Calculated properties

formula  symmetry  system  observed  functional  calculated band gap E_g [eV]
cubic copper monoselenide  F-43m, No. 216  -  -  r2SCAN  0.00
monoclinic WMoVS6  Cm, No. 8  -  -  r²SCAN+D3(BJ)  0.00
BiSbSTe2  -  2D sheet  -  LDA  0.68
BaCaZr2O6  P4/mmm  -  -  LDA  3.09
stishovite (silicon dioxide)  -  -  optical gap 8.75 eV (single crystal, 290 K, optical absorption threshold)  HSE06@PBE  7.17
orthorhombic MgZn2O3  Ama2, No. 40  -  MgZn2O3 (alloy, P63mc): band gap 3.99 eV (film, optical transmission)  LDA  1.36
hexagonal MgBC  P-6m2, No. 187  (11-20) facet, 7.1 Å thick film  -  PBEsol  0.00
orthorhombic GaAlAs2  Pmn21, No. 31  -  -  HSEsol  1.99
perovskite calcium titanium oxide  Pnma, No. 62  (001) facet, 5.3 Å thick film  bulk CaTiO3 (perovskite, Pnma): band gap 3.5 eV (approximate)  HSE06  4.63
tetragonal GeSiO4  P-421m, No. 113  (100) facet, 8.6 Å thick film  -  PBE  2.89
tetragonal GaAl2P3  I-4m2, No. 119  (100) facet, 5.8 Å thick film  -  LDA  0.33
wurtzite MgTe  P63mc  -  band gap 3.49 eV (β, wurtzite, direct)  PBE  2.36
InN  F-43m  (110) surface, 14.3 Å film  bulk InN (zincblende, F-43m): band gap 0.61 eV (direct)  HSE06  0.86
vacancy-ordered double perovskite rubidium hexachlorostannate  -  -  optical gap 4.42 eV (powder, diffuse reflectance)  PBE  2.53
monoclinic zirconium dioxide  -  (010) facet, 7.9 Å thick film  bulk ZrO2 (P21/c): band gap 5.5 eV  PBE  2.04
rhombohedral GeSn3O8  R3m, No. 160  -  -  HSE06  3.45
rhombohedral Mo4AlCrN6  R3, No. 146  -  -  MS2  0.00
rutile hafnia  -  (100) facet, 12.0 Å thick film  HfO2 (phase not stated): band gap 5.6 eV (approximate, gate dielectric)  LDA  3.97
tetragonal La2BiO2  I4/mmm, No. 139  (101) facet, 7.7 Å thick film  -  r2SCAN  0.00
body-centered tetragonal indium  -  (001) facet, 11.2 Å thick film  bulk In (I4/mmm): band gap 0 eV (a metal, no gap)  r²SCAN+D3(BJ)  0.00
rhombohedral Zn2HfSnO6  R3, No. 146  -  -  PBE  2.65
trigonal SnSi3C2Ge2  P3m1, No. 156  (11-20) facet, 5.5 Å thick film  -  PBE  0.00
monoclinic Y3Sc2GaN6  P2/m, No. 10  -  -  rev-vdW-DF2  0.40
white tin (tin)  -  (100) facet, 17.8 Å thick film  bulk Sn (I41/amd): band gap 0 eV (a metal, no gap)  PBE  0.00
trigonal B3As2Sb  P3m1, No. 156  (11-20) facet, 7.0 Å thick film  -  HSEsol  1.05
rhombohedral lanthanum yttrium oxide  R32, No. 155  -  -  HSE06@PBE  5.56
cubic aluminum antimonide  -  (110) facet, 8.7 Å thick film  bulk AlSb (F-43m): band gap 1.6 eV  PBEsol+D3  0.61
triclinic In6GaB2Al3Sb12  P1, No. 1  -  -  PBE  0.00
tetragonal SnPbS2  P4/mmm, No. 123  (110) facet, 8.7 Å thick film  bulk SnPbS2 (Pnma): optical gap 1.05 eV  r2SCAN  0.32
cubic Sr2GaVO6  Fm-3m, No. 225  -  -  PBEsol+U  1.49
hexagonal Co3Ru  P63/mmc, No. 194  -  -  PBEsol  0.00
trigonal Pt4Te7S  P3m1, No. 156  -  -  r²SCAN+D3(BJ)  0.00